Calculated properties

According to HSE06, CdZn3Se2Te2 in Cm, no. 8 has a calculated minimum direct band gap of 1.500 eV.
According to MACE-MPA-0 (machine-learned potential), Sc3ZnAl3Si2 in P-62m, no. 189 has an elastic constant C44 of 77.98 GPa, a νH of 0.251, a speed of sound (longitudinal, polycrystalline) of 6.902 km/s, a polycrystalline shear wave velocity of 3.978 km/s and an elastic Debye temperature θD of 509.6 K.
According to r2SCAN, a sheet of CoC4N2H4Cl2 in Cmmm (1 layer) has an ionization potential (IP) of 5.24 eV.
According to PBEsol, As substituting for Bi in Li2Ba2SbBi in P-6m2 (1 in 4) has an energy of substitution of -0.24 eV.
According to PBEsol, Ti5Zn2Al in I4/mmm, no. 139 (remark: without LO-TO splitting) has a highest-frequency Γ mode without LO–TO splitting of 322 1/cm.
Experimentally, undoped Cs2TeBr6 (Fm-3m) has an optical gap of 2.68 eV (powder, UV-visible absorption). According to HSE06, O on the Br site (OBr) in vacancy-ordered double perovskite Cs2TeBr6 (on 1 of 24 sublattice sites) has a calculated largest eigenvalue gap in the neighborhood of the Fermi level of 2.277 eV and a calculated HOMO-LUMO energy gap ΔEHL of 0.000 eV.
At the HSE06 level, Ca4YSe5 (110) in I4/mmm, no. 139 (slab thickness = 11.6 Å) shows a N(E) within ~0.2 eV of EF of 0.142 states/eV per atom.
At the LDA level, a sheet of HRhS2 in Pmn21 (3 layers) shows a CBM depth below vacuum of 5.09 eV.
At the r2SCAN level, SrPO3F in P21/c, no. 14 (remark: doubtful) shows a hole eff. mass (directional harmonic avg.) of 6.584 mₑ.
At the r2SCAN level, Ru2Co3Al5 in P4/mmm shows a cell parameter a of 2.896 Å and a lattice parameter c of 14.47 Å.
According to PBEsol, a neutral Bi-on-Sb antisite in a sheet of BiSbTe3 (20-atom cell) has a CBM depth below vacuum of 4.34 eV.
At the PET-OMat-S (machine-learned potential) level, Ba on the Sr site (BaSr) in SrGaSi in I41md, no. 109 (on 1 of 10 sublattice sites) shows an energy of substitution of 0.16 eV.